We ran r2SCAN on CuSr (P6/mmm) and found that its magnetization M is 0.0 μ_B/atom.
We ran r2SCANh on GaAuHf (F-43m) and found that its E_form is -0.6 eV/atom.
When Lu2MnO2I4 (P-4m2) is calculated with r2SCAN+rVV10, the E_form is -2.2 eV/atom.
When Cr3FeS6 (R3) is calculated with HSE06, the computed direct band gap is 1.78 eV and the D_calc is 3.54 g/cc.
When PtGeBr6 (R-3) is calculated with rev-vdW-DF2, the magnetization M is 0.0 μ_B/atom.
We ran r2SCAN on Pd3CdS4 (Pm-3n) and found that its E_form is -0.4 eV/atom.
When Bi3Y5 (I4/mmm) is calculated with r2SCAN+rVV10 (remark: the magnetic order is undecided), the magnetization M is 0.1 μ_B/atom.
When Bi2RbIF6 (P-3m1) is calculated with r2SCAN+rVV10, the D_calc is 6.77 g/cc, the energy relative to competing phases is 33 meV atom⁻¹ and the atomization energy per atom is 3.72 eV/atom.
When Cu2RbF5 (C2/c) is calculated with r2SCAN+rVV10, the largest atomic magnetic moment is 0.74 μB, the saturation magnetic polarisation J_s is 0.00 T and the energetic preference for ferromagnetism over the lowest-lying alternative ordering is -44 meV per magnetic atom.
When BiInCsSb (Pc) is calculated with r2SCAN+rVV10, the V/N is 43 Å³/atom.
We ran r2SCAN on Zr5Sn3Sb (Cmcm) and found that its magnetization M is 0.0 μ_B/atom.
We ran r2SCAN on MoVF6 (Fm-3m) and found that its V/N is 16 Å³/atom.
When SnK2F6 (Fm-3m) (spin-restricted) is calculated with r2SCAN, the D_calc is 3.45 g/cc and the atomization energy per atom is 4.08 eV/atom.
We ran r2SCAN on NdCuGa3 (I4mm) and found that its D_calc is 7.54 g/cc, its energy relative to competing phases is -38 meV atom⁻¹ and its Fermi-level density of states is 0.28 per eV per atom.
We ran PBE on orthorhombic NiGe (Pnma) and found that its V/N is 14 Å³/atom. Measurements on it find a volume of 13.40 Å³/atom (diffraction).
When SbSI (R3) is calculated with r2SCAN, the E_form is -0.3 eV/atom. In experiments on SbSI (phase not stated), the formation enthalpy is -25.4 kcal/mol (vapour pressure measurement).